Calculated properties

At the SevenNet-0 (machine-learned potential) level, diamond-cubic Ge (Fd-3m) shows a volume of 24 Å³ per atom. Measurements on it find a volume of 22.63 Å³/atom (diffraction).
According to HSE06@PBE, HfS3SeZr (P3m1) has a theoretical widest gap near the Fermi level of 1.412 eV and a theoretical gap between filled and empty levels of 1.412 eV.
At the r2SCAN meta-GGA level, the Pt_Co defect (next to 6 Co, 3 Mo and 3 W) in Co4Mo3W (P-6m2) (x_Pt = 25%) shows a spin polarisation near the Fermi level of -17.13 %.
According to DFT (PBE), an atomically thin sheet of platinum(IV) sulfide (P-3m1) (3-layer slab) has a theoretical band gap of 0.6 eV. Experiment gives PtS2 (1T layered, P-3m1) a band gap of 1.03 eV (few layers, film, 3.8 nm, 77 K, STS).
According to MACE-MPA-0 (machine-learned potential), the (100) NiPtSi2 surface (Pmn21) (film thickness 10.5 Å) has a surface energy of 1.6 J/m².
At the PET-OMat-S (machine-learned potential) level, the (11-20) surface of wurtzite CdTe (P63mc) (13.8 Å film) shows a surface energy of 0.2 J/m².
According to rev-vdW-DF2, SnBiSbTe4 (R3m) (remark: without LO-TO splitting) has a highest zone-center phonon of 154 cm⁻¹.
According to DFT (PBEsol), the (10-10) wurtzite zinc(II) selenide surface (P63mc) (film thickness 3.4 Å) has an ionization energy of 5.7 eV. As measured, ZnSe (phase not stated) has an ionisation energy of 6.82 eV (photothreshold).
According to DFT (PBE), the Pb_In defect in InN2Sc (R-3m) (biaxial ε_∥ = -2% in (0001) ({111} in cubic indices), 1/7 substitution) (remark: doubtful: it includes the strain energy of another functional's geometry) has a substitution energy of 2.7 eV.
According to PBE+D3, the V_In (q = 0) defect in Ga3InSe4 (P3m1) (32 atoms per supercell, pure elements as reference) (remark: doubtful: it includes the strain energy of another functional's geometry) has a formation energy of 2.9 eV.
According to WC, the (11-20) surface of TiSiC2 (P3m1) (6.4 Å film) has an electron affinity of 3.5 eV.
According to PBE+D3(BJ), Sc2Te3 (R-3m) has a lattice constant a of 4.062 Å, a lattice constant c of 29.85 Å, a density of 5.521 g/cm³, a mean distance to the nearest neighbour of 2.859 Å and a mean spacing of the layers of 9.949 Å. As measured, Sc2Te3 (hexagonal) has a density of 5.29 g/cm³ (298 K).
According to r²SCAN+rVV10, a sheet of TiSn2S3Se3 (R3) (1 layer) has a theoretical smallest direct gap of 0.859 eV.
At the DFT-LDA level, BiCa4OSb (Cmcm) shows an electron effective mass of 0.18 electron masses.
According to GLLB-SC, an atomically thin sheet of As2I3P3Sb2 has a theoretical band gap of 0.5 eV.
According to PET-OMAD-S (machine-learned potential), the (110) surface of zinc-blende BP (F-43m) (4.8 Å film) has a surface energy of 2.2 J/m².
At the r2SCAN meta-GGA level, the Ga_Al defect in AlSiSr (P-6m2) (1 out of 8) shows a lattice constant a of 4.242 Å, a lattice constant c of 4.774 Å, a mean distance from the doped site to its 3 nearest neighbours of 2.442 Å and a change in volume per atom of -0.492 %.
According to r²SCAN+rVV10, an atomically thin sheet of 1T-hafnium diselenide (P-3m1) (2-layer slab) has an ionization energy of 5.9 eV.
According to PW91, an atomically thin sheet of Pt3S4Se2 has an electron affinity of 4.6 eV.
According to DFT-LDA, a sheet of NbOBrI (C2) (2 layers) has an electron affinity of 4.8 eV.
According to MACE-MPA-0 (machine-learned potential), the (110) tin(IV) sulfide surface (I-42d) (film thickness 6.1 Å) has a surface energy of 0.3 J/m².
According to DFT (PBE), the (100) Au3Ti surface (I4/mmm) (film thickness 8.5 Å) has a density of states within about 0.2 eV of the Fermi level of 0.733 states/eV per atom, a spin polarisation near the Fermi level of 18.33 % and a largest spin moment on one atom of 0.370 μB.
According to DFT (PBE), the (001) rock-salt hafnium mononitride surface (Fm-3m) (film thickness 13.6 Å) has a density of states within about 0.2 eV of the Fermi level of 0.272 states/eV per atom.
At the TPSS level, a neutral Pb vacancy (site 2 of 2) in Pb4SnS5 (Immm) (30-atom cell, from the pure elements) (remark: doubtful: it includes the strain energy of another functional's geometry) shows a formation energy of 1.5 eV.
At the r2SCAN meta-GGA level, the (11-20) GeSiSn2 surface (P3m1) (H-terminated 8.4 Å slab) shows a theoretical band gap of 1.2 eV.
According to DFT (PBE), the Sn_Sb defect in CsMnSb (P4/nmm) (1 out of 8) (remark: doubtful) has a net spin moment of the cell of 0.004 μB and a largest spin moment on one atom of 4.413 μB.
According to DFT (PBEsol), C3Ge (P-4m2) has a bulk modulus of 268 GPa.
At the DFT (PBE) level, the V_N (q = 0) defect (site 3 of 3) in Al2N5Sc3 (R-3m) (40-site supercell) shows a theoretical gap between filled and empty levels of 0.000 eV.
According to DFT (PBE), Cu substituting for Zn (site 2 of 2) in CdZn3O4 (Amm2) (8.33% Cu) has a net spin moment of the cell of 1 μB and a largest spin moment on one atom of 0.747 μB.
According to DFT (PBE), O3PdSr2 (Immm) has a volume of 16 Å³ per atom. In the lab, O3PdSr2 (Immm) shows a volume of 15.10 Å³/atom (diffraction).
At the rigid-ion Morse (force field) level, the (11-20) MgO2Zn surface (P3m1) (film thickness 4.9 Å) shows a surface energy of 1.3 J/m².
According to DFT (PBE), the P_S defect (next to 2 Mg and 2 Zn) in MgS4Zn3 (Pmm2) (6.25% P doping, +3% biaxial strain in the (001) plane) has a lattice constant a of 4.009 Å, a lattice constant b of 8.027 Å, a lattice constant c of 5.317 Å, a mean distance from the doped site to its 4 nearest neighbours of 2.428 Å and a change in volume per atom of 0.316 %.